First-principles data

Q: What does rev-vdW-DF2 give for a freestanding sheet of Ge2SSe (space group P2_1/m) (N = 4 layers)?
A: The electron affinity is 3.80 eV.

Task: estimate the MACE-MPA-0+D3(BJ) (machine-learned potential) result for ZrSnS4 (zirconium tin sulfide) (space group P2/m).
Answer: bulk modulus 47 GPa

Q: What does rev-vdW-DF2 give for a freestanding sheet of Janus PtSSe (1 layer thick)?
A: The energy of formation is -0.34 eV per atom.

Q: What does DFT (r2SCAN) give for Ga6N3P2As (space group P3m1)?
A: The energy of formation is -0.28 eV per atom.

Task: estimate the PBE+D3(BJ) result for Hf2Sn2Se3S5 (space group Cm).
Answer: energy of formation -1.02 eV per atom

Task: estimate the DFT (PBEsol) result for defect chalcopyrite CdAl2Te4.
Answer: volume 31.6 Å³ per atom

Task: estimate the MACE-MPA-0+D3(BJ) (machine-learned potential) result for In3Sb3SeTe5S3 (space group Cm).
Answer: bulk modulus 31 GPa

Q: What does rev-vdW-DF2 give for a freestanding sheet of CdCoCl4 (cadmium cobalt chloride) (space group C2/m) (N = 2 layers)?
A: The net moment is 0.50 μB per atom.

Q: What does DFT (PBEsol) give for ZrTaC2 (space group P4/mmm)?
A: The volume is 11.7 Å³ per atom.

Task: estimate the hybrid DFT (HSE06) result for the point defect Hg_Al in zinc-blende AlAs (space group F-43m) (sublattice concentration 1/27).
Answer: largest spin moment on one atom 0.077 μB

Task: estimate the DFT-LDA result for In2Ga4Se3S3 (space group Cm).
Answer: volume 23.7 Å³ per atom

Q: What does Stillinger-Weber (force field) give for Hg4Zn2Se2STe3 (space group Pm)?
A: The bulk modulus is 52 GPa.

Q: What does EAM (force field) give for the (11-20) surface of PdNi intermetallic (space group R-3m) (6.6 Å thick layer)?
A: The surface energy is 1.77 J/m².

Task: estimate the DFT (r2SCAN) result for the (1 0 0) surface of Y2Ni2Ge (yttrium nickel germanide) (space group Immm) (8.2 Å thick layer).
Answer: density of states within about 0.2 eV of the Fermi level 0.680 states/eV per atom

Q: What does PET-OMat-S (machine-learned potential) give for PtPdSi2 (platinum palladium silicide) (space group P2_1/m) (remark: without LO-TO splitting)?
A: The top optical phonon is 386 cm⁻¹.

Q: What does PBE+D3(BJ) give for a freestanding sheet of In5GaSe6 (indium gallium selenide) (space group Cm) (N = 2 layers) (remark: doubtful)?
A: The ionization potential is 5.67 eV.

Q: What does HSE06@PBE give for the (1 0 0) Al5P3As2 surface (space group Imm2) (7.9 Å thick layer)?
A: The calculated smallest direct gap is 2.086 eV.

Task: estimate the DFT (PBEsol) result for the (1 0 0) surface of YPtGa3 intermetallic (space group I-4m2) (4.1 Å thick layer).
Answer: work function 4.19 eV

Q: What does DFT-LDA give for CuSnO2 (copper tin oxide) (space group P4mm) (remark: doubtful)?
A: The density of states within about 0.4 eV of the Fermi level is 0.400 states/eV per atom.

Q: What does PET-OMat-S (machine-learned potential) give for PtPdSe3Te (space group P2_1) (remark: doubtful: it includes the strain energy of another functional's geometry)?
A: The energy of formation is -0.25 eV per atom.

Q: What does DFT (PBEsol) give for the (11-20) surface of Na2LiSbO4 (space group P-6m2) (3.6 Å film)?
A: The electron affinity is 4.12 eV.

Task: estimate the DFT (PBEsol) result for O1-LiTiS2.
Answer: density of states within about 0.2 eV of the Fermi level 0.489 states/eV per atom and mean Fermi velocity 3.880 10⁵ m/s

Q: What does PET-OMat-S+D3(BJ) (machine-learned potential) give for a freestanding sheet of ScCl3 (scandium chloride) (space group R-3) (1 layer thick)?
A: The cleavage energy is 0.18 J/m².

Q: What does SevenNet-l3i5 (machine-learned potential) give for Sc3InAlN5 (scandium indium aluminum nitride) (space group I4mm)?
A: The lowest optical phonon at the zone centre (negative if imaginary) is -181.6 cm⁻¹.

Task: estimate the DFT (PBEsol) result for the (1 1 0) B1 NaBr surface (12.5 Å thick layer).
Answer: electron affinity 2.33 eV
As measured, NaBr (Fm-3m) has an electron affinity of 0.4 eV (experimental parameter quoted from the review by Poole et al.).

Q: What does DFT (PBE) give for the point defect Cd_Mn (12-fold site) in Mg2Mn2N (magnesium manganese nitride) (space group Cmmm) (sublattice concentration 1/12)?
A: The density of states within about 0.4 eV of the Fermi level is 0.617 states/eV per atom, the spin polarisation near the Fermi level is -6.44 %, the net spin moment of the cell is 3.637 μB and the largest spin moment on one atom is 3.743 μB.

Q: What does PBE+D3(BJ) give for Bi4Sb4Te5Se7 (space group P2/m)?
A: The mean distance from Te to its 3 nearest neighbours is 3.020 Å and the mean distance from Se to its 3 nearest neighbours is 2.942 Å.

Task: estimate the DFT (PBE) result for the (1 1 0) rock-salt RbBr surface (14.5 Å thick layer).
Answer: calculated smallest direct gap 3.826 eV
When bulk RbBr (rocksalt, Fm-3m) is measured, the band gap is 7.4 eV.

Q: What does DFT (PBEsol) give for Nb2ZrTiO8 (space group I4/mmm)?
A: The density is 6.234 g/cm³, the mean distance to the nearest neighbour is 2.132 Å, the lattice constant a is 4.944 Å, the lattice constant c is 9.871 Å, the mean distance from Zr to its 8 nearest neighbours is 2.171 Å and the mean distance from Ti to its 8 nearest neighbours is 2.132 Å.

Q: What does DFT (PBE) give for the (11-20) surface of CoPd (space group R-3m) (8.0 Å film)?
A: The density of states within about 0.2 eV of the Fermi level is 1.239 states/eV per atom, the spin polarisation near the Fermi level is -77.56 % and the largest spin moment on one atom is 2.033 μB.

Q: What does DFT (PBE) give for the (1 1 0) ZB InP surface (10.4 Å thick layer) (remark: doubtful: it includes the strain energy of another functional's geometry)?
A: The surface energy is 0.59 J/m².
Measurements on it find a surface energy of 0.86 J/m² (single crystal, (110) face, indentation bend fracture).

Task: estimate the SCAN result for HfMoN2 (hafnium molybdenum nitride) (space group P-6m2).
Answer: density of states within about 0.4 eV of the Fermi level 0.508 states/eV per atom